| formula | symmetry | case | method | remark | result | expt. |
|---|---|---|---|---|---|---|
| Hf4Se | Pm-3m | - | hybrid DFT (HSE06) | doubtful: it includes the strain energy of another functional's geometry | enthalpy of formation -0.04 eV per atom | - |
| A15 elemental chromium | - | - | DFT (LDA) | - | N(E) within ~0.2 eV of EF 0.646 states/eV per atom | - |
| Zn₃Sb₂ (trizinc diantimonide) | P-3m1, No. 164 | - | DFT (PBEsol) | - | computed bandgap 0.00 eV | - |
| ordered W₀.₇₅Mo₀.₂₅O₃ | Pmm2, No. 25 | +0.5% isotropic strain within the (010) plane | DFT (r2SCAN) | - | computed Eg (direct) 0.667 eV | - |
| Ta₂WVSe₈ | P3m1, No. 156 | - | rev-vdW-DF2 | doubtful | N(E) within ~0.4 eV of EF 0.479 states/eV per atom; spin polarization near the Fermi level -7.49 % | - |
| ordered Sr₀.₅Ca₀.₅CuAs | P-3m1, No. 164 | +1.5% strain applied along the [0001] axis | PET-OMAD-S (machine-learned potential) | - | volume 20.7 Å³/atom | - |
| C₇H₈O₂Te | P-1, No. 2 | +0.75% strain applied along the [010] axis | HSE06+D3 | - | volume 11.1 Å³/atom | - |
| TiNbMoCo | Imm2, No. 44 | - | DFT (r2SCAN) | - | volume 15.0 Å³/atom | - |
| Rh | Fm-3m | -2% biaxial strain in the (110) plane | MEAM (force field) | - | volume 13.4 Å³/atom | unstrained Rh (Fm-3m): volume = 13.75 Å³/atom (diffraction) |
| CdSnP2 | Pmn21 | - | SevenNet-0 (machine-learned potential) | - | volume 26.6 Å³/atom | - |
| TlNbF8 | Amm2 | - | DFT (PBEsol) | - | me* 0.48 m_e | - |
| YLu₃Cu₄C₄ | Pmm2, No. 25 | - | GAM | - | computed bandgap 0.00 eV | - |
| ordered AgAlSTe₀.₅Se₀.₅ | P1, No. 1 | P1-ordered, unlike-pair fraction 50% | DFT (r2SCAN) | - | total energy minus that of the P1 configuration in which 67% of pairs are unlike 175.9 meV/atom | - |
| ordered Ga₂S₂Se₀.₅Te₀.₅ | C2/m, No. 12 | - | DFT (LDA) | - | N(E) within ~0.2 eV of EF 0.428 states/eV per atom | - |
| Be2SnGePAs3 | P1 | - | hybrid DFT (HSE06) | - | me* 0.32 m_e | - |
| Pt₅Pd₂Zn | I4/mmm, No. 139 | +2.4% isotropic strain within the (100) plane | DFT (r2SCAN) | - | N(E) within ~0.2 eV of EF 0.948 states/eV per atom; mean in-plane stress σ∥ (positive = tensile) 4.141 GPa | - |
| V3Co2Pt | P4/mmm | - | rSCAN | - | computed bandgap 0.00 eV | - |
| Pb2Li2STeF2 | P4mm | on the lattice of Ba2Li2STeF2 | hybrid DFT (HSE06) | - | computed Eg (direct) 1.881 eV; median of the optical transition energies 4.970 eV | - |
| SrNbNO₂ | P4mm, No. 99 | - | vdW-DF | - | volume 15.0 Å³/atom | - |
| FePt2Zn | P4/mmm | +2.4% biaxial strain in the (001) plane | DFT (PBEsol) | - | strain along the (001) plane normal -2.959 % | - |
| SrH₂F₄ | Fddd, No. 70 | - | DFT (r2SCAN) | - | computed bandgap 8.32 eV | - |
| Rh₂CuAl₄ | I4/mmm, No. 139 | - | DFT (PBEsol) | doubtful: the cell is unstable against strain in DFT | second-order elastic constant C11 125.7 GPa; second-order elastic constant C12 190.7 GPa; second-order elastic constant C13 85.27 GPa; second-order elastic constant C33 248.6 GPa; second-order elastic constant C44 85.55 GPa | - |
| K2VCl3F | Immm | spins ferromagnetic | DFT (r2SCAN) | - | enthalpy of formation -2.28 eV per atom | - |
| ScAsS₄ | I-4, No. 82 | - | hybrid DFT (HSE06) | doubtful: it relaxed to a cell whose proportions differ from the given one's by over 8% | θD^el 140.5 K | - |
| Na₄GaCl₅ | C2/m, No. 12 | - | DFT (r2SCAN) | - | me* 1.45 m_e | - |
| LaTaN2O | Fmmm | +1.5% uniaxial strain along [100] | HSE03 | - | computed bandgap 1.32 eV | unstrained LaTaN2O (perovskite): optical gap = 2.0 eV (powder, from absorption onset wavelength, diffuse reflectance) |
| PbZn7O8 | P3m1 | - | hybrid DFT (HSE06) | - | computed bandgap 2.41 eV | - |
| ReWS₃Se | P3m1, No. 156 | - | r2SCAN+D3(BJ) | - | enthalpy of formation -0.61 eV per atom | - |
| LuPt₃Ge | P4mm, No. 99 | - | HSE12s | - | computed bandgap 0.00 eV | - |
| MnAu₂Ga | Fm-3m, No. 225 | - | AM05 | doubtful: it includes the strain energy of another functional's geometry | enthalpy of formation -0.06 eV per atom | - |
| ordered Ba₀.₅Sr₀.₅F | R-3m, No. 166 | using the BaCaF₂ cell parameters | DFT (PBEsol) | - | computed bandgap 0.00 eV | - |
| BaTeBr | Immm | - | DFT (PBEsol) | - | enthalpy of formation -1.77 eV per atom | - |